DFT results

As measured, PuZn2 (Fd-3m) has a volume of 19.47 Å³/atom (diffraction). We ran HSE on PuZn2 [Fd-3m] and found that its average volume per atom is 19.6 Å³/atom.

When Zr4RhFe [I422] is calculated with PET-OMat-S (machine-learned potential), the formation energy per atom is -0.34 eV atom⁻¹.

When SiGeO4 [Cmmm] is calculated with r²SCAN, the formation energy per atom is -2.29 eV atom⁻¹.

We ran vdW-DF-cx on C10H16O5 [P1] (at 2 GPa) and found that its calculated Eg^dir is 5.905 eV.

When Mg2P2O7 [P21/c] is calculated with PBEsol+U, the average electron effective mass is 0.45 m0.

We ran GGA-PBEsol on CdH12TeO9 [R3] (lattice parameters set to MgH12TeO9 values) and found that its Voigt–Reuss–Hill shear modulus is 13.77 GPa, its E_Hill is 38.18 GPa, its C11 is 90.39 GPa, its C12 is 57.82 GPa and its C13 is 34.10 GPa.

When WSiC2 [P63mc] is calculated with r²SCAN, the average volume per atom is 11.7 Å³/atom.

We ran GGA-PBEsol on VPd6In [P4/mmm] (pressurized to 10 GPa) and found that its DOS within ~0.2 eV of EF is 0.538 states/eV per atom, its largest single-site spin moment (m_max) is 0.104 Bohr magnetons and its DOS spin polarization near EF is 48.05 %.

When Y2Si2Se7 [C2/m] is calculated with GGA-PBEsol, the directional harmonic mean hole mass ⟨1/mh*⟩⁻¹ is 0.410 m0, the Voigt–Reuss–Hill shear modulus is 17.00 GPa, the E_Hill is 44.68 GPa, the Hill-averaged Poisson ratio is 0.314 and the speed of sound (longitudinal, polycrystalline) is 3.804 km s⁻¹.

We ran PBEsol+SOC on Mn4FePtNi4 [P4mm] and found that its net magnetic moment μ is 1.95 Bohr magnetons per atom.

When SmAgGe [Cmc21] is calculated with PET-OMat-S (machine-learned potential), the Voigt–Reuss–Hill shear modulus is 41.57 GPa, the E_Hill is 105.0 GPa, the highest zone-center phonon frequency of the computed cell is 192.1 cm⁻¹, the Hill-averaged Poisson ratio is 0.263, the speed of sound (longitudinal, polycrystalline) is 3.973 km s⁻¹ and the polycrystalline transverse sound velocity is 2.252 km s⁻¹.

We ran HSE on LaMoN3 [P21/m] (+2% biaxial strain in the (001) plane) and found that its average volume per atom is 17.0 Å³/atom.